Simulation summary

At the SevenNet-0 (machine-learned potential) level, Be2Zn3Se4Te [R3m] (remark: without LO-TO splitting) shows a highest phonon wavenumber at q = 0 (without LO–TO splitting) of 515 1/cm.
At the r²SCAN+rVV10 level, Cd3ZnSe2Te2 [Amm2] shows a formation energy from the elements of -0.60 eV/atom.
According to HSE, tetragonal germanium dioxide has a theoretical minimum direct band gap of 3.692 eV. Measurements on it find a band gap of 4.68 eV (rutile, 10 K, optical absorption).
According to PET-MAD-S 1.6+D3(BJ) (machine-learned potential), chalcopyrite lithium indium diselenide [I$\bar{4}$2d, No. 122] has a Tr(κ$_L$)/3 at 300 K of 7.218 W/(m K), a lattice thermal conductivity perpendicular to the c axis at 300 K of 6.745 W/(m K), a κ$_{ph}$ ∥ c at 300 K of 8.163 W/(m K) and an average lattice thermal conductivity of the isotopically pure crystal at 300 K of 7.400 W/(m K). In experiments on LiInSe2 (Pna21), the thermal conductivity is 4.9 W/(m K) (295 K).
At the HSE level, Ag$_2$GaBO$_4$ [I$\bar{4}$, No. 82] (+1.5% biaxial strain parallel to (001)) shows a mean atomic volume of 11.4 Å³/atom.
According to PET-OMAD-S (machine-learned potential), Ta$_4$Mo [R$\bar{3}$m, No. 166] (remark: without LO-TO splitting) has a highest phonon wavenumber at q = 0 (without LO–TO splitting) of 208 1/cm.
At the GGA-PBEsol level, Sn$_2$GeSi$_9$ [P3m1, No. 156] shows a stiffness matrix element C33 of 175.3 GPa, a stiffness matrix element C44 of 37.72 GPa, a VRH Poisson's ratio of 0.267, a Vickers hardness predicted by an empirical model of 6.514 GPa, a polycrystalline longitudinal sound velocity of 6.226 km s⁻¹ and a transverse elastic wave velocity in the polycrystal of 3.513 km s⁻¹.
At the GGA-PBEsol level, InGaSSe [Pmn2$_1$, No. 31] shows a mean atomic volume of 22.8 Å³/atom.